First-principles data

compound, space group, expt., method, remark, maximum zone-center phonon frequency (no LO-TO splitting) [1/cm]
BiTeI, P3m1, "highest zone-centre phonon 150 cm⁻¹ (trigonal layered ambient-pressure phase, single crystal, polarised Raman spectroscopy)", revTPSS, without LO-TO splitting, 150
NaNO2, Imm2, "highest zone-centre phonon 1327 cm⁻¹ (powder, Raman)", MS2, without LO-TO splitting, 1354
rock-salt AgF, Fm-3m, zone-centre TO phonon 176 cm⁻¹ (low temperature), "PET-MAD, harmonic, on a structure that the potential relaxed and DFT didn't", without LO-TO splitting, 203
anatase titanium dioxide, -, "highest zone-centre phonon 639 cm⁻¹ (anatase, powder, Raman)", r2SCAN+D4, without LO-TO splitting, 637
zircon-type scandium phosphate, -, -, r2SCAN+rVV10, without LO-TO splitting, 1086
perovskite KMgF3, Pm-3m, "highest zone-centre phonon 457 cm⁻¹ (at room temperature, by far-infrared reflectivity, on a single crystal)", BEEF-vdW, without LO-TO splitting, 409
KNb3O8 (potassium triniobate), No. 63, -, PBE0, without LO-TO splitting, 1024
tetragonal magnesium fluoride, -, "highest zone-centre phonon 511.2 cm⁻¹ (rutile, single crystal, 300 K, Raman spectroscopy)", PBE0, without LO-TO splitting, 511
galena (lead(II) sulfide), -, highest zone-centre phonon 65 cm⁻¹ (at 300 K), optB86b-vdW, without LO-TO splitting, 70
wurtzite cadmium selenide, -, -, B3LYP, without LO-TO splitting, 174
wolframite-type manganese tungstate, -, highest zone-centre phonon 885 cm⁻¹ (Raman scattering), HSE06, without LO-TO splitting, 903
zinc-blende copper(I) chloride, -, "highest zone-centre phonon 166 cm⁻¹ (4.2 K, inelastic neutron scattering)", vdW-DF3-opt2, without LO-TO splitting, 152
rock-salt europium(II) sulfide, -, "zone-centre TO phonon 178.4 cm⁻¹ (cubic, IR measurement)", r2SCAN+rVV10, without LO-TO splitting, 206
TbMnO3, Pnma, "highest zone-centre phonon 644.4 cm⁻¹ (orthorhombic perovskite, single crystal, 300 K, far-infrared reflectivity)", revTPSS, without LO-TO splitting, 641
monoclinic Ga2S3, Cc, "highest zone-centre phonon 407 cm⁻¹ (powder, Raman scattering)", LDA, without LO-TO splitting, 398
KI, Fm-3m, "KI (Fm-3m): highest zone-centre phonon 101 cm⁻¹ (film, far-infrared transmission)", revTPSS, without LO-TO splitting, 90
LiYF4, I41/a, highest zone-centre phonon 447 cm⁻¹ (Raman), r2SCAN+D4, without LO-TO splitting, 481
β-silver molybdate, -, "highest zone-centre phonon 873 cm⁻¹ (powder, micro-Raman)", MS2, without LO-TO splitting, 853
rhombohedral Sb2Te3, R-3m, highest zone-centre phonon 166.4 cm⁻¹ (Raman), PBE, without LO-TO splitting, 164
zinc-blende indium phosphide, No. 216, "highest zone-centre phonon 306.9 cm⁻¹ (zinc blende (B3), confocal micro-Raman)", RPBE, without LO-TO splitting, 276
γ-copper iodide, No. 216, "highest zone-centre phonon 133 cm⁻¹ (single crystal, 80 K, Raman)", revTPSS, without LO-TO splitting, 130
zinc-blende HgSe, F-43m, highest zone-centre phonon 132 cm⁻¹ (far-infrared reflectivity), vdW-DF-cx, without LO-TO splitting, 122
ZrSnS3, No. 62, "highest zone-centre phonon 331.5 cm⁻¹ (single crystal, 5 K, Raman)", r2SCAN, without LO-TO splitting, 332
rock-salt barium selenide, -, highest zone-centre phonon 100 cm⁻¹ (infrared reflection TO mode), revPBE+D3, without LO-TO splitting, 109